{"formula": "C₁₀H₆Tl₂F₄N₄", "sg": "C2/m", "case": "at 4 GPa", "xc": "PBEsol+D3(BJ)", "remark": "doubtful", "harmonic mean of the directional hole effective masses [m0]": 1.993}
{"formula": "Ba-Ir-Al-Sn compound Ba₂Ir₂Al₇Sn", "sg": "P2/m", "xc": "MACE-MPA-0 (machine-learned potential)", "formation energy from the elements [eV/atom]": -0.42}
{"formula": "Zr3MoCN3", "sg": "P4/mmm", "xc": "PBEsol", "formation energy from the elements [eV/atom]": -1.32}
{"formula": "lanthanum cobalt germanide LaCoGe", "sg": "P4/nmm", "case": "-1.5% biaxial strain in the (001) plane", "xc": "rVV10", "remark": "doubtful", "strain energy per atom [meV per atom]": 3.878}
{"formula": "MgHg₂STe₂", "sg": "Cm", "case": "at 2 GPa", "xc": "HSE06", "theoretical band gap [eV]": 0.94}
{"formula": "cobalt tungsten fluoride CoWF₆", "sg": "R3̄", "case": "on the lattice of CoCrF6", "xc": "HSE06", "largest on-site spin moment [μ_B]": 2.747}
{"formula": "PtSi₂O₄", "sg": "P2₁/c", "case": "-1% uniaxial strain along [100]", "xc": "r²SCAN+rVV10", "remark": "doubtful", "harmonic mean of the directional hole effective masses [m0]": 0.679}
{"formula": "CsIBr₂", "sg": "P6₃/mmc", "xc": "PET-MAD-S 1.6+D3(BJ) (machine-learned potential)", "remark": "doubtful: it relaxed to a cell whose proportions differ from the given one's by over 8%", "atomic volume [Å³ per atom]": 60.8}
{"formula": "NiAs-type NbS", "case": "at 7.5 GPa", "observed": "NbS (P63/mmc) at ambient pressure: volume 15.42 Å³/atom (diffraction)", "xc": "HSE06", "atomic volume [Å³ per atom]": 14.7}
{"formula": "Hf₄MoSe₅Te₅", "sg": "P3m1", "xc": "HSE06", "remark": "doubtful: it includes the strain energy of another functional's geometry", "formation energy from the elements [eV/atom]": -1.01}
{"formula": "Mg-Sc-Al compound MgSc₄Al₅", "sg": "P4/mmm", "case": "+1.5% biaxial strain in the (001) plane", "xc": "r2SCAN", "density of electronic states g(E) within roughly 0.2 eV on either side of the Fermi level [states/eV per atom]": 0.514, "strain energy per atom [meV per atom]": 1.542, "mean in-plane normal stress in the tension-positive convention [GPa]": 0.932}
{"formula": "CuPbMg2O4", "sg": "Pmm2", "xc": "rev-vdW-DF2", "density of electronic states g(E) within roughly 0.2 eV on either side of the Fermi level [states/eV per atom]": 0.215, "spin polarisation in the vicinity of the Fermi level [%]": 28.03, "largest on-site spin moment [μ_B]": 0.321}
{"formula": "Np-Bi compound NpBi", "sg": "Fm3̄m", "xc": "PBEsol", "theoretical band gap [eV]": 0.00}
{"formula": "Co4CdIn3", "sg": "P4/mmm", "xc": "r²SCAN+rVV10", "theoretical band gap [eV]": 0.00}
{"formula": "Sn6Ge7Si3", "sg": "Pm", "xc": "vdW-DF-C09", "theoretical band gap [eV]": 0.00}
{"formula": "MnCoCdSi", "sg": "P4mm", "xc": "revTPSS", "magnetic moment [Bohr magnetons per atom]": 0.64}
{"formula": "ordered Ga₀.₅Al₀.₅Te₀.₃₇₅Se₀.₁₂₅S₀.₅", "sg": "P3m1", "case": "-1.5% uniaxial strain along [11-20]", "xc": "rev-vdW-DF2", "theoretical Eg^dir [eV]": 0.846}
{"formula": "C₄H₅NO₃", "sg": "P2₁2₁2₁", "case": "at 3 GPa", "xc": "GW (G₀W₀@r²SCAN)", "theoretical Eg^dir [eV]": 7.152}
{"formula": "CO₂", "sg": "P4₂/mnm", "case": "at 2 GPa", "xc": "DSH", "theoretical Eg^dir [eV]": 12.30}
{"formula": "TlAgMnSnCl₆", "sg": "R3", "xc": "MACE-MPA-0 (machine-learned potential)", "K0 [GPa]": 30}
{"formula": "Sr4Mg5La", "sg": "P4/mmm", "xc": "SOGGA", "formation energy from the elements [eV/atom]": -0.05}
{"formula": "Mn-Al compound MnAl₂", "sg": "P4/mmm", "xc": "PBEsol", "volumetric mass density [g/cc]": 3.870, "average nearest-neighbor distance [Å]": 2.483, "unit cell dimension a [Å]": 4.203, "c [Å]": 2.644, "average Al-site bond length (15 nearest neighbors) [Å]": 3.133}
{"formula": "Ce-Y-Ni-Bi compound CeYNi₂Bi₂", "sg": "P4̄m2", "xc": "PET-OMat-S (machine-learned potential)", "K0 [GPa]": 77}
{"formula": "vanadium molybdenum silicide V₂MoSi₂", "sg": "P4/mbm", "xc": "HSE06", "atomic volume [Å³ per atom]": 13.2}
{"formula": "Hf-Ru-Rh-In compound HfRuRhIn", "sg": "P4̄3m", "case": "+3% biaxial strain in the (111) plane, other dimensions held", "xc": "HSE06", "theoretical band gap [eV]": 0.00}
{"formula": "strontium copper oxide SrCu₂O₂", "sg": "I4₁/amd", "observed": "optical gap 3.3 eV (tetragonal, direct, approximate)", "xc": "HSEsol", "theoretical band gap [eV]": 3.22}
{"formula": "CsGeH", "sg": "P2₁/m", "xc": "PET-MAD-S 1.6 (machine-learned potential)", "formation energy from the elements [eV/atom]": -0.23}
{"formula": "Cu-Ag-In compound Cu₃AgIn₅", "sg": "I4̄m2", "xc": "LDA", "density of electronic states g(E) within roughly 0.2 eV on either side of the Fermi level [states/eV per atom]": 0.287}
{"formula": "Ta8Ru3Cu5", "sg": "P4mm", "xc": "r2SCAN", "K0 [GPa]": 222}
{"formula": "ordered In₀.₇₅Ga₀.₂₅Sb", "sg": "I2₁2₁2₁", "xc": "PET-OMat-S (machine-learned potential)", "formation energy from the elements [eV/atom]": -0.11}
{"formula": "Ta-Pd compound Ta₃Pd", "sg": "Cmmm", "case": "at 8 GPa", "xc": "PBEsol", "K0 [GPa]": 248}
{"formula": "Ge₃AsO₄F₃", "sg": "R3", "xc": "PBEsol", "theoretical band gap [eV]": 3.74}